DFT results

Calculations on LiScAuIn (F-43m) with PBEsol on HSE06 bands + SOC yield an isotropic average of the electron mobility at T = 300 K of 136.2 cm² V⁻¹ s⁻¹ and a directionally averaged hole mobility at 300 K of 253.9 cm² V⁻¹ s⁻¹.
Calculations on rhombohedral CsSnP (R3m) with PBEsol on HSE06 bands + SOC yield an isotropic average of the electron mobility at T = 300 K of 308.8 cm² V⁻¹ s⁻¹, an in-plane (basal) electron mobility at 300 K of 351.9 cm² V⁻¹ s⁻¹, a c-axis component of the electron mobility tensor at 300 K of 222.5 cm² V⁻¹ s⁻¹, a directionally averaged hole mobility at 300 K of 115.9 cm² V⁻¹ s⁻¹, a μh in the basal plane at 300 K of 63.75 cm² V⁻¹ s⁻¹ and a hole drift mobility μp (∥ c, T = 300 K) of 220.3 cm² V⁻¹ s⁻¹.
Calculations on cubic ordered Ga₀.₇₅Al₀.₂₅Sb (P-43m) with PBEsol on HSE06 bands + SOC yield an isotropic average of the electron mobility at T = 300 K of 4205 cm² V⁻¹ s⁻¹ and a directionally averaged hole mobility at 300 K of 790.1 cm² V⁻¹ s⁻¹.
Calculations on cubic TaRuAs (F-43m) ((111)-plane biaxial strain: +1.5%) with PBEsol on HSE06 bands + SOC yield an isotropic average of the electron mobility at T = 300 K of 557.5 cm² V⁻¹ s⁻¹, a directionally averaged electron mobility in the plane of the applied strain at T = 300 K of 588.0 cm² V⁻¹ s⁻¹, a mobility of electrons along the normal to the strained plane at T = 300 K of 496.5 cm² V⁻¹ s⁻¹, a directionally averaged hole mobility at 300 K of 146.7 cm² V⁻¹ s⁻¹, a mean μp within the strained plane at T = 300 K of 143.7 cm² V⁻¹ s⁻¹ and a μh,⊥ (⊥ to strained plane, T = 300 K) of 152.6 cm² V⁻¹ s⁻¹.
Calculations on AlN (F-43m) (-0.5% uniaxial strain along [111]) with PBEsol on HSE06 bands + SOC yield an isotropic average of the electron mobility at T = 300 K of 625.9 cm² V⁻¹ s⁻¹, a longitudinal electron mobility (parallel to stress, 300 K) of 604.2 cm² V⁻¹ s⁻¹, an electron mobility μe at 300 K averaged over directions normal to the stress axis of 636.8 cm² V⁻¹ s⁻¹, a directionally averaged hole mobility at 300 K of 31.31 cm² V⁻¹ s⁻¹, a μh along the stress axis at 300 K of 56.84 cm² V⁻¹ s⁻¹ and a 300 K mobility of holes averaged over directions perpendicular to the stress of 18.54 cm² V⁻¹ s⁻¹. As measured, unstrained AlN (P63mc) has an electron mobility of 426 cm²/(V s). As measured, unstrained AlN (wurtzite, P63mc) has a hole mobility of 14 cm²/(V s) (300 K, intrinsic).
With PBEsol on HSE06 bands + SOC, we obtain for hexagonal InN (+3% shear, axes [1-100] and [0001]) (remark: doubtful: the differences between the cells may be largely numerical noise or rounding) an isotropic average of the electron mobility at T = 300 K of 5545 cm² V⁻¹ s⁻¹. When InN (wurtzite, P63mc) is measured, the electron mobility is 3200 cm²/(V s) (298 K, low doping).
Calculations on tetragonal MgCaTe₂ (P4/mmm) with PBEsol on HSE06 bands + SOC (remark: doubtful) yield an isotropic average of the electron mobility at T = 300 K of 136.2 cm² V⁻¹ s⁻¹, an in-plane (basal) electron mobility at 300 K of 126.2 cm² V⁻¹ s⁻¹ and a c-axis component of the electron mobility tensor at 300 K of 156.3 cm² V⁻¹ s⁻¹.
With PBEsol on HSE06 bands + SOC, we obtain for monoclinic ScInAl₂N₄ (P2/m) ((001)-plane biaxial strain: -1%) an isotropic average of the electron mobility at T = 300 K of 139.6 cm² V⁻¹ s⁻¹, a directionally averaged electron mobility in the plane of the applied strain at T = 300 K of 136.5 cm² V⁻¹ s⁻¹ and a mobility of electrons along the normal to the strained plane at T = 300 K of 145.9 cm² V⁻¹ s⁻¹.
Calculations on tetragonal MgGeN₂ (I-42d) ((110)-plane biaxial strain: -3.6%) with PBEsol on HSE06 bands + SOC yield an isotropic average of the electron mobility at T = 300 K of 559.1 cm² V⁻¹ s⁻¹, a directionally averaged electron mobility in the plane of the applied strain at T = 300 K of 510.8 cm² V⁻¹ s⁻¹, a mobility of electrons along the normal to the strained plane at T = 300 K of 655.7 cm² V⁻¹ s⁻¹ and a μh,⊥ (⊥ to strained plane, T = 300 K) of 45.28 cm² V⁻¹ s⁻¹.
With PBEsol on HSE06 bands + SOC, we obtain for ZrAuGa (F-43m) an isotropic average of the electron mobility at T = 300 K of 408.6 cm² V⁻¹ s⁻¹, a longitudinal electron mobility (parallel to stress, 300 K) of 408.6 cm² V⁻¹ s⁻¹ and an electron mobility μe at 300 K averaged over directions normal to the stress axis of 408.6 cm² V⁻¹ s⁻¹.
With PBEsol on HSE06 bands + SOC, we obtain for rhombohedral ordered Sc₀.₅Ga₀.₅N (R-3m) (remark: doubtful: the k-mesh, or the interpolation on it, may be too coarse) an isotropic average of the electron mobility at T = 300 K of 259.0 cm² V⁻¹ s⁻¹, an in-plane (basal) electron mobility at 300 K of 249.7 cm² V⁻¹ s⁻¹, a c-axis component of the electron mobility tensor at 300 K of 277.5 cm² V⁻¹ s⁻¹, a longitudinal electron mobility (parallel to stress, 300 K) of 249.7 cm² V⁻¹ s⁻¹, an electron mobility μe at 300 K averaged over directions normal to the stress axis of 263.6 cm² V⁻¹ s⁻¹ and a directionally averaged hole mobility at 300 K of 110.0 cm² V⁻¹ s⁻¹.
Calculations on tetragonal ordered In₀.₂₅Al₀.₇₅P (I-42m) with PBEsol on HSE06 bands + SOC yield an isotropic average of the electron mobility at T = 300 K of 297.4 cm² V⁻¹ s⁻¹, an in-plane (basal) electron mobility at 300 K of 261.4 cm² V⁻¹ s⁻¹, a c-axis component of the electron mobility tensor at 300 K of 369.3 cm² V⁻¹ s⁻¹, a directionally averaged hole mobility at 300 K of 121.1 cm² V⁻¹ s⁻¹, a μh in the basal plane at 300 K of 126.2 cm² V⁻¹ s⁻¹ and a hole drift mobility μp (∥ c, T = 300 K) of 111.0 cm² V⁻¹ s⁻¹.
Calculations on Ga2AlN3 (P3m1) (+2% uniaxial strain along [0001]) with PBEsol on HSE06 bands + SOC yield an isotropic average of the electron mobility at T = 300 K of 1485 cm² V⁻¹ s⁻¹, a longitudinal electron mobility (parallel to stress, 300 K) of 1584 cm² V⁻¹ s⁻¹, an electron mobility μe at 300 K averaged over directions normal to the stress axis of 1436 cm² V⁻¹ s⁻¹, a directionally averaged hole mobility at 300 K of 62.63 cm² V⁻¹ s⁻¹, a μh along the stress axis at 300 K of 13.01 cm² V⁻¹ s⁻¹ and a 300 K mobility of holes averaged over directions perpendicular to the stress of 87.44 cm² V⁻¹ s⁻¹.
Calculations on InGaZnO4 (R3m) (-1% biaxial strain in the (0001) plane) with PBEsol on HSE06 bands + SOC yield an isotropic average of the electron mobility at T = 300 K of 332.0 cm² V⁻¹ s⁻¹, a directionally averaged electron mobility in the plane of the applied strain at T = 300 K of 347.6 cm² V⁻¹ s⁻¹ and a mobility of electrons along the normal to the strained plane at T = 300 K of 300.7 cm² V⁻¹ s⁻¹. In experiments on InGaZnO4 (amorphous), the electron mobility is 2.5 cm²/(V s) (Hall mobility, low-quality film (low laser fluence), as deposited, 3-5e19 carriers per cm3).
With PBEsol on HSE06 bands + SOC, we obtain for trigonal GaPSiS (P3m1) an isotropic average of the electron mobility at T = 300 K of 70.34 cm² V⁻¹ s⁻¹, an in-plane (basal) electron mobility at 300 K of 76.83 cm² V⁻¹ s⁻¹, a c-axis component of the electron mobility tensor at 300 K of 57.37 cm² V⁻¹ s⁻¹, a directionally averaged hole mobility at 300 K of 114.9 cm² V⁻¹ s⁻¹, a μh in the basal plane at 300 K of 35.16 cm² V⁻¹ s⁻¹ and a hole drift mobility μp (∥ c, T = 300 K) of 274.3 cm² V⁻¹ s⁻¹.
With PBEsol on HSE06 bands + SOC, we obtain for tetragonal ordered Cd₀.₂₅Zn₀.₇₅O (P-4m2) an isotropic average of the electron mobility at T = 300 K of 296.2 cm² V⁻¹ s⁻¹, an in-plane (basal) electron mobility at 300 K of 296.5 cm² V⁻¹ s⁻¹ and a c-axis component of the electron mobility tensor at 300 K of 295.6 cm² V⁻¹ s⁻¹.
Calculations on wurtzite CdSe (P63mc) (+2% biaxial strain in the (10-10) plane) with PBEsol on HSE06 bands + SOC yield an isotropic average of the electron mobility at T = 300 K of 710.6 cm² V⁻¹ s⁻¹, a directionally averaged electron mobility in the plane of the applied strain at T = 300 K of 717.7 cm² V⁻¹ s⁻¹, a mobility of electrons along the normal to the strained plane at T = 300 K of 696.4 cm² V⁻¹ s⁻¹, a directionally averaged hole mobility at 300 K of 50.52 cm² V⁻¹ s⁻¹, a mean μp within the strained plane at T = 300 K of 31.73 cm² V⁻¹ s⁻¹ and a μh,⊥ (⊥ to strained plane, T = 300 K) of 88.10 cm² V⁻¹ s⁻¹. Experimentally, unstrained CdSe (P63mc) has an electron mobility of 720 cm²/(V s) (300 K, drift mobility) and a hole mobility of 50 cm²/(V s) (300 K).
With PBEsol on HSE06 bands + SOC, we obtain for 4H-SnS₂ (P6₃mc) (under uniaxial strain of -2.4% in the [11-20] direction) an isotropic average of the electron mobility at T = 300 K of 101.2 cm² V⁻¹ s⁻¹, a longitudinal electron mobility (parallel to stress, 300 K) of 92.06 cm² V⁻¹ s⁻¹ and an electron mobility μe at 300 K averaged over directions normal to the stress axis of 105.7 cm² V⁻¹ s⁻¹. As measured, unstrained SnS2 (P-3m1) has an electron mobility of 51.5 cm²/(V s) (295 K, Hall mobility, highest value in a review's table).
With PBEsol on HSE06 bands + SOC, we obtain for orthorhombic SnS (Cmc2₁) ((001)-plane biaxial strain: -3%) an isotropic average of the electron mobility at T = 300 K of 262.5 cm² V⁻¹ s⁻¹, a directionally averaged electron mobility in the plane of the applied strain at T = 300 K of 281.1 cm² V⁻¹ s⁻¹, a mobility of electrons along the normal to the strained plane at T = 300 K of 225.2 cm² V⁻¹ s⁻¹, a directionally averaged hole mobility at 300 K of 128.5 cm² V⁻¹ s⁻¹, a mean μp within the strained plane at T = 300 K of 91.49 cm² V⁻¹ s⁻¹ and a μh,⊥ (⊥ to strained plane, T = 300 K) of 202.4 cm² V⁻¹ s⁻¹. As measured, SnS (Pnma) has an electron mobility of 92 cm²/(V s) (single crystal, 1.7e+18 carriers per cm³, 298 K, n-type, S-deficient SnS1-x (Sn:S about 1:0.96)). As measured, unstrained SnS (orthorhombic, distorted NaCl, Pnma) has a hole mobility of 90 cm²/(V s) (300 K).
Calculations on α-AgGaO₂ with PBEsol on HSE06 bands + SOC yield an isotropic average of the electron mobility at T = 300 K of 253.8 cm² V⁻¹ s⁻¹, an in-plane (basal) electron mobility at 300 K of 196.1 cm² V⁻¹ s⁻¹, a c-axis component of the electron mobility tensor at 300 K of 369.4 cm² V⁻¹ s⁻¹, a directionally averaged electron mobility in the plane of the applied strain at T = 300 K of 196.1 cm² V⁻¹ s⁻¹, a mobility of electrons along the normal to the strained plane at T = 300 K of 369.4 cm² V⁻¹ s⁻¹ and a directionally averaged hole mobility at 300 K of 27.05 cm² V⁻¹ s⁻¹.
Calculations on tetragonal AlBN₂ (P-4m2) (+0.75% shear, axes [100] and [001]) with PBEsol on HSE06 bands + SOC yield an isotropic average of the electron mobility at T = 300 K of 667.1 cm² V⁻¹ s⁻¹ and a directionally averaged hole mobility at 300 K of 91.68 cm² V⁻¹ s⁻¹.
Calculations on zinc-blende BeS ((110)-plane biaxial strain: +0.75%) with PBEsol on HSE06 bands + SOC yield an isotropic average of the electron mobility at T = 300 K of 473.1 cm² V⁻¹ s⁻¹, a directionally averaged electron mobility in the plane of the applied strain at T = 300 K of 494.6 cm² V⁻¹ s⁻¹, a mobility of electrons along the normal to the strained plane at T = 300 K of 430.1 cm² V⁻¹ s⁻¹, a directionally averaged hole mobility at 300 K of 163.2 cm² V⁻¹ s⁻¹, a mean μp within the strained plane at T = 300 K of 103.8 cm² V⁻¹ s⁻¹ and a μh,⊥ (⊥ to strained plane, T = 300 K) of 282.0 cm² V⁻¹ s⁻¹.
Calculations on trigonal ordered In₀.₅Al₀.₅N (P3m1) (under uniaxial strain of +1.5% in the [0001] direction) with PBEsol on HSE06 bands + SOC yield an isotropic average of the electron mobility at T = 300 K of 886.0 cm² V⁻¹ s⁻¹, a longitudinal electron mobility (parallel to stress, 300 K) of 869.1 cm² V⁻¹ s⁻¹, an electron mobility μe at 300 K averaged over directions normal to the stress axis of 894.4 cm² V⁻¹ s⁻¹, a directionally averaged hole mobility at 300 K of 33.69 cm² V⁻¹ s⁻¹, a μh along the stress axis at 300 K of 0.444 cm² V⁻¹ s⁻¹ and a 300 K mobility of holes averaged over directions perpendicular to the stress of 50.31 cm² V⁻¹ s⁻¹.
With PBEsol on HSE06 bands + SOC, we obtain for ZnHfN2 (P3m1) (at 10 GPa) an isotropic average of the electron mobility at T = 300 K of 22.21 cm² V⁻¹ s⁻¹, an in-plane (basal) electron mobility at 300 K of 28.48 cm² V⁻¹ s⁻¹, a c-axis component of the electron mobility tensor at 300 K of 9.684 cm² V⁻¹ s⁻¹, a directionally averaged hole mobility at 300 K of 148.4 cm² V⁻¹ s⁻¹, a μh in the basal plane at 300 K of 183.3 cm² V⁻¹ s⁻¹ and a hole drift mobility μp (∥ c, T = 300 K) of 78.74 cm² V⁻¹ s⁻¹.